Simulation summary

Calculations on wurtzite CdS in P6_3mc with r2SCAN yield a V/N of 25.3 A^3/atom. As measured, it has a volume of 25.12 Å³/atom (diffraction). Calculations on fcc Pt with PBE yield a C44 of 62.68 GPa, a νH of 0.399, a vL (polycrystal) of 3.910 km s⁻¹, a speed of sound (shear waves, polycrystal) of 1.601 km s⁻¹ and a Debye temperature derived from elastic moduli of 215.9 K. In the lab, it shows a C44 of 76.5 GPa (fcc), a Poisson's ratio of 0.39 (298 K, annealed), a longitudinal speed of sound of 4075 m/s (fcc), a transverse speed of sound of 1730 m/s, or 1.73 km/s (293 K) and a Debye temperature of 220 K (fcc). Calculations on rutile O2Sn in P4_2/mnm ((001) plane strained biaxially by +1%) with PBE+D3 yield a strain energy Es of 1.964 meV per atom and a mean in-plane stress (negative in compression) of 2.457 GPa. With PBE, we obtain for CoPt in Pm-3m a V/N of 13.7 A^3/atom. In the lab, CoPt (P4/mmm) shows a volume of 13.34 Å³/atom (diffraction). With PET-OMat-S (machine-learned potential), we obtain for Bi-I a lowest zone-center optical phonon frequency (negative if imaginary) of 78.61 cm^-1. With r2SCAN+rVV10, we obtain for BaFe2O6Sn in R3 (remark: doubtful: it includes the strain energy of another functional's geometry) a formation energy from the elements of -2.04 eV atom⁻¹. Calculations on WO2F in P4/mmm with LDA yield a density of states within about 0.2 eV of the Fermi energy of 0.302 states/eV per atom and a Fermi-surface average of vF of 6.630 10⁵ m/s. With HSE06@PBE, we obtain for PbB2GeO6 in R-3 (-3% biaxial strain in the (0001) plane) a computed minimum vertical band gap of 5.609 eV. Calculations on CoFe2Mn in P4/mmm with PBE yield a computed energy gap of 0.00 eV. Calculations on Al5P3As2 in R3m with PBE yield a V/N of 21.9 A^3/atom. Calculations on CdO4SnZn in Imma (uniaxial [100] strain of -4.5%, laterally clamped) with MACE-MPA-0 (machine-learned potential) yield a strain energy Es of 14.60 meV per atom and a σ (uniaxial, tension positive) of -8.095 GPa. Calculations on AlBP2 in P3m1 with rev-vdW-DF2 yield a computed energy gap of 0.41 eV. Calculations on CdO8W2Zn in P2 with PBEsol (remark: doubtful) yield a hole conductivity effective mass (directional harmonic mean) of 2.286 m₀. Calculations on AuCaLaSi3 in Amm2 ((001) plane strained biaxially by -2.25%) with PBE yield a density of states within about 0.4 eV of the Fermi energy of 0.427 states/eV per atom. Calculations on Cd3SSe3Zn in Pm ((001) plane strained biaxially by +0.8%) with PET-OMat-S (machine-learned potential) yield a V/N of 27.5 A^3/atom. Calculations on Cu2MnSe4Sn in Pmm2 with PBEsol yield a magnetic moment per atom of 0.55 μ_B/atom.